DFT results

crystal  space group  case  method  remark  computed direct gap Eg,dir [eV]  lab value
anhydrite (CaSO4)  Cmcm  (100) surface, 3.5 Å film  DFT (LDA)  -  5.077  -
InGa2P3  P63mc  (10-10) surface, 10.2 Å film  HSE06@PBE  -  1.829  -
antifluorite Li2Se  Fm-3m  (110) surface, 8.5 Å film  HSE06@PBE  -  3.983  -
Sb2Te3  Pnma  -  optB86b-vdW  -  0.417  -
(010) monoclinic zirconium dioxide surface  -  film 13.1 angstroms in thickness  HSE06@PBE  -  3.498  bulk ZrO2 (monoclinic, P21/c): smallest direct gap 5.3 eV (electron energy loss spectroscopy)
InSbTe3  R3m  freestanding sheet, 2 layers thick  DFT (LDA)  doubtful: the gap is so narrow that the bands may be crossed or inverted  0.585  -
(11-20) AlGaO3 surface  R-3  film 9.8 angstroms in thickness  PW91  -  2.271  AlGaO3 (alloy, R-3c): band gap 6.45 eV (film, XPS energy-loss onset)
2H-tungsten ditelluride  P6_3/mmc  freestanding sheet, 2 layers thick  HSE06@PBE  -  1.411  -
Ga2O3  -  (0001) film, about 9 Å thick, with Y for the outermost Ga  DFT-PBE  -  1.505  -
(110) zinc-blende Si0.5Ge0.5 surface  -  H-terminated 11.9 Å slab  hybrid DFT (HSE06)  -  1.648  -
(100) O4TiW surface  Imm2  film 8.0 angstroms in thickness  DFT (r2SCAN)  -  0.415  -
ordered AlP0.5As0.5  R3m  -  HSEsol  -  2.848  -
YNbO4  P2/c  (010) surface, 10.8 Å film  DFT (r2SCAN)  -  3.748  bulk YNbO4 (C2/c): optical gap 4.4 eV (luminescence excitation spectrum)
(010) ordered In0.5Ga0.25Al0.25Sb surface  Cm  film 4.5 angstroms in thickness  DFT-PBE  -  1.359  -
(010) Be3MgO4 surface  Cm  film 4.3 angstroms in thickness  DFT-PBE  -  3.620  -
Sb2SnTe4  R-3m  -  hybrid DFT (HSE06)  -  0.267  -
(110) chalcopyrite cadmium germanium arsenide surface  I-42d  film 4.3 angstroms in thickness  hybrid DFT (HSE06)  -  1.575  bulk CdGeAs2 (chalcopyrite, I-42d): band gap 0.55 eV
SnGe  F-43m  (110) surface, 10.8 Å film, hydrogen-capped  hybrid DFT (HSE06)  -  1.294  -
(0001) 4H-germanium surface  -  H-terminated 6.7 Å slab  HSEsol  -  1.443  -
(10-10) Na3As-type lithium phosphide surface  -  film 7.3 angstroms in thickness  hybrid DFT (HSE06)  -  0.991  -
BaSrF4  P4/nmm  (100) surface, 8.4 Å film  DFT-PBE  -  5.548  -
(010) Pb3S5Sn2 surface  C2/m  film 5.8 angstroms in thickness  DFT-PBEsol  -  1.317  -
HfSn3S8  P-3m1  sheet, 2 layers  HSE06@PBE  -  1.905  -
copper germanium selenide (Cu2GeSe3)  Cc  (010) surface plane, film 17.6 angstroms in thickness  DFT (LDA)  doubtful: the gap is so narrow that the bands may be crossed or inverted  0.108  bulk Cu2GeSe3 (Cc): band gap 0.81 eV (300 K, optical absorption edge)